Ge1 O8 Si1 Zr2 (space group No. 143); rigid-ion Morse (force field); volume per atom 25.4 Å^3/atom
MgZnPI (space group P3m1); LDA; Voigt–Reuss–Hill shear modulus 8.14 GPa; VRH Young's modulus 22.75 GPa; elastic stiffness c11 72.83 GPa; elastic stiffness c12 50.10 GPa; elastic stiffness c13 15.78 GPa
4H-ZnS, input structure: variant 1 in space group P63mc; PBEsol; elastic stiffness c33 170.4 GPa; elastic stiffness c44 30.96 GPa; energy relative to wurtzite -0.11 meV/atom
Mn3 Sn1 (space group No. 194); PBEsol; volume per atom 13.2 Å^3/atom
In1 N5 Sc4 (space group No. 166); PET-OMAD-S (machine-learned potential); lowest zone-centre optic mode frequency (negative when imaginary) 99.56 cm^-1
YLuO3 (space group P3m1), on the lattice of LaLuO3; PBE; static dielectric constant 51.1
zinc-blende CdS; PBEsol (remark: without LO-TO splitting); top zone-centre optical mode 235 cm^-1; vs experimental value: CdS (F-43m): highest zone-centre phonon 246 cm⁻¹ (film, 4.1 nm, 100 K, in situ resonant Raman)
C2 Nb1 Si1 (space group No. 186); PBEsol (remark: doubtful); unit-cell parameter c 11.05 Å
Al1 In2 O6 Sc1 (space group No. 146), +1.2% equibiaxial strain in (0001); PBEsol; cell length a 5.339 Å; unit-cell parameter c 13.91 Å; mass density 5.769 g/cm³; nearest-neighbor distance averaged over all atoms 2.001 Å; shortest center-to-vertex distance in the In coordination polyhedron 2.112 Å; maximum first-shell In–neighbour separation r_max 2.286 Å
Fe1 H2 O2, two-dimensional crystal, in-plane strain: -1%, biaxial; LDA; largest local magnetic moment (spin contribution) 3.570 μ_B
Cd3 Se4 Zn1 (space group No. 215), cell parameters taken from Cd3ZnS4; PBE+D3(BJ); calculated direct gap E_g,dir 1.055 eV
Ge7 Si4 Sn1 (space group No. 156), +1% equibiaxial strain in (0001); PBEsol; cell length a 4.033 Å; unit-cell parameter c 19.72 Å; mass density 4.419 g/cm³; nearest-neighbor distance averaged over all atoms 2.444 Å; shortest center-to-vertex distance in the Ge coordination polyhedron 2.407 Å; maximum first-shell Ge–neighbour separation r_max 2.479 Å
PdAuPb4 (space group I422), +2.4% biaxial strain in the (001) plane, other dimensions held; r²SCAN; average DOS within approximately ±0.2 eV of the Fermi level 0.451 states/eV per atom; mean in-plane stress (negative in compression) 2.988 GPa
rutile SnO2; revPBE; lowest zone-centre optic mode frequency (negative when imaginary) 53.98 cm^-1
Co2 Fe3 Pd1 (space group No. 164); PBEsol; average DOS within approximately ±0.2 eV of the Fermi level 1.063 states/eV per atom; spin polarization near E_F -74.02 %; largest local magnetic moment (spin contribution) 2.775 μ_B
TaWO4 (space group I-4m2); MS2; volume per atom 11.2 Å^3/atom